Computed values

Calculations on clinopyroxene CaZnGe2O6 in C2/c (pH: 7) with a Pourbaix diagram (r2SCAN, with tabulated energies of ions and oxides) yield a Gibbs free energy relative to the stable Pourbaix phases at 1.23 V and pH 7 of 0.09 eV/atom, a mole fraction of constituent elements other than O and H leached or evolved as gas at 1.23 V, pH 7 of 100 % and a volume of oxygen-bearing solid decomposition products relative to the original volume at 1.23 V and pH 7 of 0.0.
With r²SCAN, we obtain for YCdF$_5$ in C2/c, #15 a ΔH$_f$ of -3.56 eV/atom.
With RPBE with the computational hydrogen electrode, we obtain for Cu$_3$Rh/Rh(111) (ε = −1%) an oxygen reduction reaction (ORR) overpotential of 1.25 V and an overpotential for H₂ evolution of 0.24 V.
Calculations on the (100) surface of Ta9O21(AsO4) in I-4 with r²SCAN yield a γ$_{surf}$ of 1.42 J/m^2.